DFT results

| Formula | Space group | Case | Functional | Remark | Result | experiment |
|---|---|---|---|---|---|---|
| MnP-type platinum silicide | - | +1.2% [100]/[001] shear strain | DFT-PBEsol | - | average nearest-neighbour interatomic distance 2.422 angstrom; shortest bond length from Pt to its first coordination sphere 2.411 angstrom; d_max from Pt to its first coordination shell 2.908 angstrom | - |
| SnWO5 (tin tungsten oxide) | Pmn21, No. 31 | - | WC | - | cell volume per atom 14.4 A^3/atom | - |
| AuSn8Sb (gold tin antimonide) | C222, No. 21 | - | DFT-PBEsol | - | density of electronic states g(E) within roughly 0.2 eV on either side of the Fermi level 0.475 states/eV per atom | - |
| B2 RuZr | - | - | PET-OMat-S (machine-learned potential) | - | Voigt–Reuss–Hill shear modulus 80.86 GPa; Young's modulus (Voigt–Reuss–Hill average) 211.0 GPa; elastic constant C11 343.4 GPa; elastic constant C12 98.77 GPa; elastic constant C44 60.92 GPa; Hill-averaged Poisson ratio 0.305 | - |
| Sn3S5Se | Cm, No. 8 | - | PET-OMat-S+D3(BJ) (machine-learned potential) | - | ΔEf -0.51 eV per atom | - |
| Sc2AlGaO6 | R3 | +3.6% biaxial strain in the (0001) plane | PET-OMAD-S (machine-learned potential) | - | cell volume per atom 10.6 A^3/atom | - |
| SnHg3S3Te | Pmm2, No. 25 | - | DFT-PBEsol | - | D_calc 8.563 g cm⁻³; average nearest-neighbour interatomic distance 2.740 angstrom; lattice constant a 4.026 angstrom; lattice parameter b 5.595 angstrom; lattice parameter c 8.130 angstrom; Sn-site bond length averaged over the 6 nearest neighbours 2.838 angstrom | - |
| BaHg | Pm-3m | - | DFT-PBEsol | without LO-TO splitting | ω_max(Γ) 76 cm^-1 | - |
| Cu2HfVO4 (copper hafnium vanadium oxide) | P4/mmm, No. 123 | at 16 GPa | revPBE | - | density of electronic states g(E) within roughly 0.2 eV on either side of the Fermi level 0.308 states/eV per atom; spin polarisation near the Fermi level 31.30 %; highest spin moment of any atom 1.990 μ_B | - |
| BaCaAg2Si2 (barium calcium silver silicide) | Pmm2, No. 25 | - | RPBE | doubtful: it relaxed to a cell whose proportions differ from the given one's by over 8% | ΔEf -0.30 eV per atom | - |
| niobium subcarbide | Pnma, No. 62 | - | DFT-PBEsol | - | lattice constant a 10.85 angstrom; lattice parameter b 3.068 angstrom; lattice parameter c 4.942 angstrom; D_calc 7.986 g cm⁻³; average nearest-neighbour interatomic distance 2.163 angstrom; shortest bond length from C to its first coordination sphere 2.163 angstrom | Nb2C (phase not stated): density 7.85 g/cm³ (X-ray) |
| Li2NiW2O8 (lithium nickel tungsten oxide) | P-1, No. 2 | (010) in-plane biaxial strain of -1.5%, no out-of-plane cell relaxation | DFT-PBE | - | highest spin moment of any atom 1.619 μ_B | Li2NiW2O8 (P-1): ordered moment 1.8 μB (for Ni, at 1.5 K, by neutron diffraction, on a powder) |
| open-framework silicon (Si24) | - | uniaxially strained by -1.2% along [010] | vdW-DF-C09 | - | calculated energy gap 0.42 eV | unstrained Si (orthorhombic o-Si24 (CAS zeolite type), Cmcm): band gap 1.3 eV (quasidirect, approximate) |
| Pb3CdSe2Te2 | R3m, No. 160 | - | DFT-PBE | - | cell volume per atom 31.0 A^3/atom | - |
| ordered GaTe0.25Se0.75 | P3m1, No. 156 | (0001) in-plane biaxial strain of -1% | PBE+D3(BJ) | - | lattice constant a 3.815 angstrom; lattice parameter c 16.20 angstrom; D_calc 5.234 g cm⁻³; average nearest-neighbour interatomic distance 2.479 angstrom; shortest bond length from Se to its first coordination sphere 2.486 angstrom; d_max from Se to its first coordination shell 2.490 angstrom | - |
| Li2GaAlGe2 | R3m | - | DFT-PBEsol | - | Voigt–Reuss–Hill shear modulus 49.36 GPa; Young's modulus (Voigt–Reuss–Hill average) 115.5 GPa; elastic constant C11 125.5 GPa; elastic constant C12 23.89 GPa; elastic constant C13 23.25 GPa; elastic constant C33 132.6 GPa | - |
| zinc-blende germanium carbide | F-43m, No. 216 | (001) in-plane biaxial strain of +2% | GFN1-xTB (tight binding) | - | E_strain 8.653 meV per atom; mean in-plane stress σ∥ (positive = tensile) 5.470 GPa | - |
| B2 potassium bromide | - | - | DFT-PBEsol | - | cell volume per atom 30.4 A^3/atom | KBr (Fm-3m): volume 35.69 Å³/atom (diffraction) |
| InAlP2 | R3m | on the lattice of GaAlP2 | HSE06@PBE | - | calculated energy gap 1.79 eV | Al0.5In0.5P (alloy, F-43m): smallest direct gap 2.61 eV (film, 6e+17 carriers per cm³, p-type cladding layer in laser structure, photoreflectance) |
| HfTiVN3 (hafnium titanium vanadium nitride) | P3m1, No. 156 | at 8 GPa | DFT-r2SCAN | - | density of electronic states g(E) within roughly 0.2 eV on either side of the Fermi level 0.468 states/eV per atom | - |
| Li2CoCrF7 (lithium cobalt chromium fluoride) | C2/m, No. 12 | - | PBE+U | - | net magnetic moment μ 0.27 Bohr magnetons per atom | - |
| Hf2CoPt3Si4 | P-4m2 | +1.5% biaxial strain in the (001) plane | MACE-MPA-0 (machine-learned potential) | - | cell volume per atom 15.4 A^3/atom | - |
| Li2OsFeN6 (lithium osmium iron nitride) | R-3, No. 148 | at 8 GPa | DFT (LDA) | - | net magnetic moment μ 0.00 Bohr magnetons per atom | - |
| CaPbTi2O6 (calcium lead titanium oxide) | Pmm2, No. 25 | uniaxially strained by -1.5% along [010] | CHGNet 0.3.0 (machine-learned potential) | - | E_strain 0.811 meV per atom; uniaxial stress (+ tensile, − compressive) -1.209 GPa | - |
| ordered Mg0.5Zn0.5O | Cm, No. 8 | - | DFT-r2SCAN | - | calculated smallest direct gap 2.473 eV | Mg0.5Zn0.5O (alloy, P63mc): band gap 4.5 eV (film) |
| IrCoCuAl | F-43m | - | WC | - | cell volume per atom 12.3 A^3/atom | - |
| trinickel tetrasulfide | Fd-3m, No. 227 | - | DFT (LDA) | - | ΔEf -0.60 eV per atom | formation enthalpy -301.2 kJ/mol (298 K) |
| TaMnRuAl | F-43m | - | DFT-r2SCAN | - | density of electronic states g(E) within roughly 0.2 eV on either side of the Fermi level 0.730 states/eV per atom; mean magnitude of the group velocity on the Fermi surface 2.286 10⁵ m/s; spin polarisation near the Fermi level -96.43 %; highest spin moment of any atom 1.130 μ_B | - |
| Cd2PI | R3m, No. 160 | (0001) in-plane biaxial strain of +1.5%, no out-of-plane cell relaxation | PET-OMat-S+D3(BJ) (machine-learned potential) | - | E_strain 4.220 meV per atom; mean in-plane stress σ∥ (positive = tensile) 1.370 GPa | - |
| TiPtTe4 | P2/m | - | DFT-r2SCAN | - | density of electronic states g(E) within roughly 0.2 eV on either side of the Fermi level 0.452 states/eV per atom; spin polarisation near the Fermi level 39.75 %; highest spin moment of any atom 0.250 μ_B | - |
| Ca5ZnO6 (calcium zinc oxide) | P2/m, No. 10 | - | DFT-r2SCAN | - | Ca-site bond length averaged over the 6 nearest neighbours 2.376 angstrom | - |
| ordered Mg0.375Zn0.625O | P3m1, No. 156 | +4.5% [11-20]/[0001] shear strain | HSE06@PBE | - | calculated energy gap 3.13 eV | - |